Calculated properties

Crystal	Symmetry	System	Theory	Remark	Result	observed
ordered Zr0.25Ti0.75O2	P1	(001) plane strained biaxially by -0.5%	rigid-ion Morse (force field)	doubtful	volume per atom 12.1 Å3/atom	-
Hg2Be3S2Se3	R3m	-	PBEsol	-	enthalpy of formation -0.48 eV atom⁻¹	-
LiAgC12	P6/mmm	keeping the LiZnC12 lattice	PBE	-	mean density of states in a window of roughly ±0.4 eV centred on EF 0.184 states/eV per atom	-
cadmium thiogallate (CdGa2S4)	-	-	PBEsol	-	volume per atom 22.2 Å3/atom	volume = 22.37 Å³/atom (diffraction)